DFT results

With HSE06, we obtain for CaHfGa (P4/nmm) a volume of 26 Å3/atom.
Calculations on TaRh2Al3 (P4mm) with MACE-MPA-0 (machine-learned potential) yield a volume of 15 Å3/atom.
With PET-OMat-S (machine-learned potential), we obtain for GaAs (P42/mnm) (+3.6% biaxial strain in the (001) plane) a lowest q = 0 optical phonon frequency ν_opt (minus sign if imaginary) of 37.76 cm^-1.
Calculations on ordered Ba0.5Sr0.5O4 (C2) with r²SCAN yield a formation energy of -1.1 eV/atom.
With HSE06+D3, we obtain for scandium iodide (R-3) (+3% biaxial strain in the (0001) plane, other dimensions held) a calculated band gap of 3.3 eV.
With SCAN, we obtain for CuAgAl2Se4 (I-4) (remark: doubtful: it includes the strain energy of another functional's geometry) a mixing enthalpy with respect to I-42d AgAlSe2 and I-42d CuAlSe2 of 10.71 meV/atom.
Calculations on ScW2B6 (P6/mmm) with HSE06 yield a calculated band gap of 0.0 eV.
Calculations on CaTlSCl (R3m) with DD-PBE0 yield a calculated band gap of 3.8 eV.
With vdW-DF-C09, we obtain for MgRh2Si (Fm-3m) a DOS near E_F (about ±0.2 eV) of 0.366 states/eV per atom and an average Fermi velocity of 4.266 10⁵ m/s.
Calculations on HfTiZnIn (P4mm) (+2.4% biaxial strain in the (001) plane, other dimensions held) with PET-OMAD-S (machine-learned potential) yield a lowest q = 0 optical phonon frequency ν_opt (minus sign if imaginary) of 88.98 cm^-1.
With r²SCAN, we obtain for gallium monoxide (Immm) (remark: without LO-TO splitting) a highest phonon wavenumber at q = 0 (without LO–TO splitting) of 590 cm^-1.
With HSE06+D3(BJ), we obtain for SnPtS2Te2 (P3m1) a DOS near E_F (about ±0.2 eV) of 0.191 states/eV per atom, a Hill shear modulus of 17.11 GPa, a Hill Young's modulus E_H of 45.70 GPa, a single-crystal elastic constant C11 of 103.5 GPa, a single-crystal elastic constant C12 of 61.33 GPa and a single-crystal elastic constant C13 of 37.65 GPa.
With LDA, we obtain for Tl3ClBr2 (P-3m1) a bulk modulus of 29 GPa.
Calculations on YCuOSe (P4/nmm) with N12 yield a single-crystal elastic constant C13 of 55.48 GPa, a single-crystal elastic constant C33 of 104.5 GPa, a single-crystal elastic constant C44 of 34.47 GPa, a Poisson's ratio ν_H in the Hill approximation of 0.284, a longitudinal acoustic velocity (polycrystalline average) of 4.714 km s⁻¹ and a polycrystalline shear wave velocity of 2.587 km s⁻¹.
Calculations on GaSbOS2 (P4/nmm) with r²SCAN+D3(BJ) yield a DOS near E_F (about ±0.2 eV) of 0.138 states/eV per atom.
Calculations on zirconium disulfide (R-3m) (at 2 GPa) with PET-OMAD-S+D3(BJ) (machine-learned potential) (remark: without LO-TO splitting) yield a highest phonon wavenumber at q = 0 (without LO–TO splitting) of 343 cm^-1. As measured, ZrS2 (P-3m1) at ambient pressure has a highest zone-centre phonon of 335 cm⁻¹ (Raman at room temperature).
Calculations on Ba4Ca4GaSn3 (P1) with PBEsol yield a longitudinal acoustic velocity (polycrystalline average) of 2.888 km s⁻¹, a polycrystalline shear wave velocity of 1.587 km s⁻¹ and a Debye temperature from elastic constants of 158.8 K.
With r²SCAN+D3(BJ), we obtain for Rb2NbSeCl5 (I4mm) (at 6 GPa) a lowest q = 0 optical phonon frequency ν_opt (minus sign if imaginary) of 51.70 cm^-1, a mean electronic dielectric constant ε_∞ of 4.420 and an isotropically averaged refractive index n(λ → ∞) of 2.102.
Calculations on Ca4IrRhAg2N2 (I4/mmm) with HSE06 yield a formation energy of -0.5 eV/atom.
Calculations on CdSiN2 (I-42d) (-0.75% biaxial strain in the (001) plane) with WC yield a calculated band gap of 1.7 eV.
With DD-r²SCANH+SOC, we obtain for ordered In0.4Ga0.2Al0.4Sb (I-4m2) a calculated band gap of 0.8 eV.
With r²SCAN, we obtain for Ti2Sn (P63/mmc) a single-crystal elastic constant C33 of 264.7 GPa, a single-crystal elastic constant C44 of 56.63 GPa, a Poisson's ratio ν_H in the Hill approximation of 0.270, a longitudinal acoustic velocity (polycrystalline average) of 5.702 km s⁻¹, a polycrystalline shear wave velocity of 3.199 km s⁻¹ and a Debye temperature from elastic constants of 403.0 K.
Calculations on MgSnP2 (I-42d) with r²SCAN+D3(BJ)-ATM (remark: without LO-TO splitting) yield a highest phonon wavenumber at q = 0 (without LO–TO splitting) of 371 cm^-1.
With MACE-MPA-0+D3(BJ) (machine-learned potential), we obtain for LaYMo2N6 (Pm) (+1.2% uniaxial strain along [001]) a total energy per atom referenced to zero strain of 0.583 meV/atom and a uniaxial stress (tension positive) of 0.978 GPa.
Calculations on NiCu2 (P-3m1) (+1.5% uniaxial strain along [11-20]) with MEAM (force field) (remark: without LO-TO splitting) yield a highest phonon wavenumber at q = 0 (without LO–TO splitting) of 240 cm^-1.
Calculations on SnGe7Si4 (P1) (-1.6% biaxial strain in the (001) plane) with MACE-MPA-0 (machine-learned potential) yield a lowest q = 0 optical phonon frequency ν_opt (minus sign if imaginary) of 71.05 cm^-1.
Calculations on LaLuNSeF (C2/m) with r²SCAN (remark: doubtful) yield a harmonic average of the effective mass of holes over crystal directions of 2.230 mₑ.
Calculations on ordered In0.25Ga0.25Al0.5P (Amm2) (+0.5% biaxial strain in the (001) plane) with LDA yield a calculated lowest direct bandgap of 1.211 eV.
Calculations on Ca2Rh2Ag (Immm) with r²SCAN+SOC yield a volume of 21 Å3/atom.
With HISS+SOC, we obtain for Li5Pd (P-62m) a DOS near E_F (about ±0.2 eV) of 0.297 states/eV per atom.
Calculations on Mg2HgN2 (C2/m) with r²SCAN yield a volume of 15 Å3/atom.
With r²SCAN, we obtain for Hf3Zn2Ga (P4/mmm) a phonon-limited basal-plane resistivity at 300 K of 25.80 micro-ohm cm, a phonon-limited electrical resistivity ρ_c at 300 K of 78.56 micro-ohm cm, a total EPC strength λ of 0.340 and an electron mean free path (EMFP) at 300 K of 6.198 nm.